cubic ZrO2 (space group Fm-3m), at 6 GPa / SevenNet-0 (machine-learned potential) / volume 11.1 Å³ per atom; vs experiment: ZrO2 (Fm-3m) at ambient pressure: volume 11.34 Å³/atom (diffraction)
Na6CSe (space group R-3m) / PBEsol / volume 26.8 Å³ per atom
WHfN2 (space group P-6m2) / PBEsol / volume 10.6 Å³ per atom
Ni2CoIrSi4 (space group Pm), biaxial ε∥ = -1.2%, (001) plane / PBEsol / volume 12.2 Å³ per atom
cubic perovskite GeTiO3 / LAK / volume 11.9 Å³ per atom
MnFe2Pd2Ni7 (space group P4mm), +1% biaxial strain in the (001) plane / PBEsol / volume 11.6 Å³ per atom
AlIn3O6 (space group R3), biaxial ε∥ = +0.8%, (0001) plane / SevenNet-l3i5 (machine-learned potential) / volume 12.1 Å³ per atom
GaAlInScN4 (space group P2/m) / PET-OMat-S (machine-learned potential) / volume 10.7 Å³ per atom
HfZr3Si2Ge2 (space group Pm) / PBE / volume 18.2 Å³ per atom
9R Li (space group R-3m) / MEAM (force field) / volume 21.3 Å³ per atom; vs experiment: volume 21.06 Å³/atom (20 K, diffraction)
HgCdSSe (space group R3m), uniaxial [0001] strain of +1.6% / LAK / volume 29.2 Å³ per atom
AlInGa2O6 (space group P-3m1) / MACE-MPA-0 (machine-learned potential) / volume 11.0 Å³ per atom
murashkoite (iron monophosphide), biaxial ε∥ = -1%, (010) plane / PBE / volume 11.2 Å³ per atom; vs experiment: unstrained FeP (Pnma): volume 11.80 Å³/atom (diffraction)
Sb3Ga2PAs4 (space group R3m) / PET-OMat-S (machine-learned potential) (remark: doubtful: the cells may differ in a second way, such as a distortion that only some of them made, so their differences needn't come from the stated change) / volume 25.1 Å³ per atom
NbRuSr2O6 (space group C2/m), biaxial ε∥ = +1.6%, (001) plane / PBEsol / volume 12.6 Å³ per atom
Mn3Nb3Li4Te2O16 (space group Cm) / r2SCAN (remark: not the ground state) / volume 12.3 Å³ per atom
VMoC (space group P3m1) / PET-OMat-S (machine-learned potential) / volume 11.8 Å³ per atom
In2GaScN4 (space group I-4) / PBEsol / volume 14.1 Å³ per atom
potassium tetrabromopalladate(II) (space group P4/mmm) / PBE / volume 36.3 Å³ per atom; vs experiment: volume 33.79 Å³/atom (diffraction)
HfZrO4 (space group C2/m), C2/m order with 25% unlike pairs / PBEsol / volume 14.1 Å³ per atom
ZnHg2Te3 (space group C2), uniaxial [100] strain of -0.5% / PET-OMat-S+D3(BJ) (machine-learned potential) / volume 28.8 Å³ per atom
In5P3As2 (space group R3m), biaxial ε∥ = -1.2%, (0001) plane / GFN1-xTB (tight binding) / volume 26.7 Å³ per atom
Al4Ag2NbMo (space group Pmm2), biaxial ε∥ = -2.4%, (100) plane / PBEsol / volume 15.6 Å³ per atom
In2Ga2PAs3 (space group Pm) / PBEsol / volume 24.6 Å³ per atom